DFT results

hybrid DFT (HSE06) gives a sheet of ZrSSe (remark: doubtful) an ionization potential (IP) of 6.33 eV. optB86b-vdW predicts that Sn2BiNbO6 (space group P4/mmm) (remark: doubtful: it includes the strain energy of another functional's geometry) has an E_f of -1.49 eV atom⁻¹. DFT-PBE gives Ni2Co3AgAl6 (space group P-3m1) an electronic DOS in a window of about ±0.4 eV centered on the Fermi energy of 0.619 states/eV per atom. DFT-PBE predicts that ordered YTa0.5Nb0.5O4 (space group C2, no. 5) (+1.5% uniaxial deformation along [001]) has an effective mass of electrons of 3.18 m0. PBE+D3(BJ) gives SrHgPBr (space group Pmm2) a lowest ω_opt(Γ) (< 0 if imaginary) of 40.91 cm-1. In experiments on PbHfO3 (Pbam), the volume is 14.10 Å³/atom (100 K, diffraction). SevenNet-0 (machine-learned potential) gives lead hafnate (space group I4/m, no. 87) a cell volume per atom of 17.7 Å3/atom. PBE0 gives AlGaInN3 (space group P3m1, no. 156) a theoretical electronic band gap of 2.62 eV. DFT-PBEsol predicts that F6InKNa2 (space group Fm-3m, no. 225) has an E_f of -2.51 eV atom⁻¹. When TiO2 (anatase, I41/amd) is measured, the electron mass is 1 m_e (approximate). revPBE predicts that titanium dioxide (space group P3221, no. 154) has an effective mass of electrons of 1.19 m0. DFT-PBEsol predicts that a freestanding sheet of SeTeW (remark: doubtful) has an ionization potential (IP) of 4.66 eV. MACE-MPA-0+D3(BJ) (machine-learned potential) predicts that BiCsO6Zr2 (space group P4/mmm, no. 123) has a cell volume per atom of 14.8 Å3/atom. DFT (LDA) predicts that LiO4Sn3 (space group Cmmm, no. 65) (20 GPa) (remark: doubtful: it relaxed to a cell whose proportions differ from the given one's by over 8%) has a cell volume per atom of 11.5 Å3/atom. HSEsol predicts that O8SnTa2Ti (space group I-42m, no. 121) has a theoretical electronic band gap of 1.32 eV. When Mg0.5Zn0.5O (alloy, P63mc) is measured, the band gap is 4.5 eV (film). PBE0 gives ordered Mg0.5Zn0.5O (space group C2/m, no. 12) (+1% uniaxial deformation along [010]) a theoretical electronic band gap of 4.54 eV. HSE06@PBE gives a freestanding sheet of aluminum chloride (ε_biax = +1% in plane) a theoretical electronic band gap of 7.11 eV. MACE-MPA-0 (machine-learned potential) gives HfNbO6Pb2 (space group P4/mmm, no. 123) (+0.5% uniaxial deformation along [001]) a strain energy per atom of 0.240 meV atom⁻¹ and a uniaxial tensile stress (negative in compression) of 1.091 GPa.